DFT results

DFT (r2SCAN) run on bismuth lead niobium oxide (BiPb2NbO6) (P4/mmm, No. 123) finished: ρ_calc = 8.866 g/cc, average nearest-neighbor distance ⟨d_NN⟩ = 2.233 angstrom, cell length a = 4.243 angstrom, lattice parameter c = 8.451 angstrom, mean bond length between the Bi site and its 6 nearest neighbours = 2.183 angstrom
DFT (PBE) run on baddeleyite-type hafnium oxide, +3% uniaxial strain along [010] finished: cell length a = 5.079 angstrom, unit cell dimension b = 5.345 angstrom, lattice parameter c = 5.261 angstrom, ρ_calc = 9.919 g/cc, average nearest-neighbor distance ⟨d_NN⟩ = 2.095 angstrom, minimum first-shell coordination distance d_min of O = 2.061 angstrom; vs experiment: HfO2 (P21/c): a = 5.117, b = 5.175, c = 5.291 Å (on the paper's own axes); unstrained HfO2 (monoclinic, baddeleyite type, P21/c): density 10.108 g/cm³ (298 K, X-ray density)